First-principles data

Na4SnO3 in P-1
functional: PBE
cell volume per atom: 18.0 Å³/atom

Re4EuSi2 in Cmmm
functional: PBE
cell volume per atom: 17.2 Å³/atom

PtTa2S6 in C2/m
functional: r2SCAN
cell volume per atom: 21.9 Å³/atom

K2NiF4-type TiEu2O4
functional: r2SCAN
cell volume per atom: 13.3 Å³/atom

Na4Ir5Pd3B8 in P2
functional: r2SCAN
cell volume per atom: 14.4 Å³/atom

PtTe in R-3m
functional: r2SCAN+rVV10
cell volume per atom: 24.3 Å³/atom
expt.: volume 22.65 Å³/atom (diffraction)

AlTi2B2 in Cmmm
functional: r2SCAN
cell volume per atom: 11.3 Å³/atom

Na3Rb2IO6 in C2/m
functional: r2SCAN+rVV10
cell volume per atom: 14.8 Å³/atom

SnAlSrH in P3m1
functional: r2SCAN
cell volume per atom: 22.4 Å³/atom

RhFeSb5Se in P1
functional: r2SCAN+rVV10
cell volume per atom: 23.2 Å³/atom

LuLiOF2 in P2_1/c
functional: PBEsol
cell volume per atom: 11.6 Å³/atom

CuNbTi2 in P4_2/mmc
functional: r2SCAN+rVV10
cell volume per atom: 15.6 Å³/atom

manganese metatitanate in R3c
functional: PBE+U
cell volume per atom: 11.2 Å³/atom
expt.: MnTiO3 (R-3): volume 10.89 Å³/atom (diffraction)

ZnAc2Rb2Te5 in Cmcm
functional: r2SCAN+rVV10
cell volume per atom: 40.8 Å³/atom

LiK2BO3 in C2
functional: HSE06
cell volume per atom: 13.7 Å³/atom
expt.: volume 13.66 Å³/atom (diffraction)

TiTeSe in P3m1
functional: r2SCAN+D4
cell volume per atom: 25.1 Å³/atom

hematite (diiron trioxide)
functional: r2SCAN+rVV10
cell volume per atom: 9.9 Å³/atom
expt.: volume 10.06 Å³/atom (diffraction)

V3AgO7 in C2
functional: PBE
cell volume per atom: 12.9 Å³/atom

Ni3Li in Imm2
functional: r2SCAN
cell volume per atom: 10.5 Å³/atom

VCoO4 in Imma, spin-unpolarized
functional: r2SCAN+U
cell volume per atom: 9.4 Å³/atom

zinc-blende BeS in F-43m
functional: r2SCAN
cell volume per atom: 14.4 Å³/atom

Rh6CrV in P6_3/mmc
functional: r2SCAN
cell volume per atom: 13.5 Å³/atom

Ag2Cs2F13 in P-1
functional: r2SCAN
cell volume per atom: 17.6 Å³/atom

GaCo2Nb2Sb in I-42d
functional: r2SCAN
cell volume per atom: 16.4 Å³/atom

AuK2As in P-3m1
functional: r2SCAN+rVV10
cell volume per atom: 29.2 Å³/atom

Sn3Pt3Rh2Mg8 in Pm-3m
functional: r2SCAN
cell volume per atom: 17.5 Å³/atom

MoCr3O8 in P2
functional: r2SCAN+U
cell volume per atom: 10.0 Å³/atom

Pd2I2BrCl in P1
functional: r2SCAN+rVV10
cell volume per atom: 27.9 Å³/atom

Sn3CdCa5 in R-3m
functional: r2SCAN
cell volume per atom: 30.7 Å³/atom

Sn4RuMg in I4/mcm
functional: r2SCAN+rVV10
cell volume per atom: 21.4 Å³/atom
expt.: volume 21.21 Å³/atom (diffraction)

Ag3AsCl6 in C2/m
functional: r2SCAN
cell volume per atom: 25.2 Å³/atom

PdCs2Br2Cl3 in P4/mmm
functional: HSEsol
cell volume per atom: 34.2 Å³/atom